Simulation summary

Experiment gives unstrained ZrO2 (phase not stated) a band gap of 5.8 eV (indirect). PBE0 predicts that ZrO2 (space group I41/amd) (on the lattice of TiO2) has a calculated Eg of 6.45 eV.
As measured, InN (P63mc) has a band gap of 0.7 eV (300 K, direct). PW91 predicts that rock-salt InN (space group Fm-3m) (remark: doubtful: so small a gap may close between the k-points) has a calculated Eg of 0.03 eV.
LDA predicts that AsGaB2N4 (space group Pm) has a calculated Eg of 0.00 eV.
revPBE gives NiCu (space group P-6m2) (on the lattice of NiPt) a calculated Eg of 0.00 eV.
HSE06@PBE predicts that ordered W0.25Mo0.75Te2 (space group Pmm2, no. 25) (under biaxial strain of -0.8% in the (010) plane) has a calculated Eg of 1.12 eV.
In the lab, SnSSe (alloy, P-3m1) shows a band gap of 1.59 eV (nanostructure, diffuse reflectance). PW91 predicts that SnSSe (space group P63mc, no. 186) has a calculated Eg of 0.61 eV.
PBEsol gives V3PdHg8 (space group P4/mmm, no. 123) (using the V3PdZn8 cell parameters) a calculated Eg of 0.00 eV.
WC predicts that Ge3SnS2Te2 (space group P4/mmm, no. 123) has a calculated Eg of 0.00 eV.
HSE06@PBE gives Sn2GeSiO8 (space group I-4, no. 82) a calculated Eg of 3.40 eV.
In experiments on Hf0.5Ti0.5O2 (orthorhombic, Pbcn), the optical gap is 3.42 eV (film, annealed, indirect allowed transition, XPS Hf:Ti 0.38:0.62, optical absorption). HSE06 predicts that ordered Hf0.5Ti0.5O2 (space group Cmmm, no. 65) has a calculated Eg of 3.75 eV.
rev-vdW-DF2 predicts that AgInAsI (space group R3m, no. 160) (under biaxial strain of -3% in the (11-20) plane) (remark: doubtful: the gap is so narrow that the bands may be crossed or inverted) has a calculated Eg of 0.06 eV.
Experiment gives Cd0.5Zn0.5S0.5Se0.5 (wurtzite, P63mc) a band gap of 2.43 eV (film, 300 K, optical transmission). r2SCAN predicts that CdZnSSe (space group Pmm2) (+1% biaxial strain in the (010) plane) has a calculated Eg of 1.35 eV.
PBE+D3(BJ) gives HfVNbS6 (space group P3m1, no. 156) a calculated Eg of 0.00 eV.
r2SCAN+rVV10 gives H4AlNF4 (space group I4/mcm, no. 140) a calculated Eg of 7.27 eV.
PBEsol0 predicts that YScGaN3 (space group Imm2, no. 44) has a calculated Eg of 2.63 eV.
PBEsol gives Hg2Au2O5 (space group P-3m1, no. 164) a calculated Eg of 0.00 eV.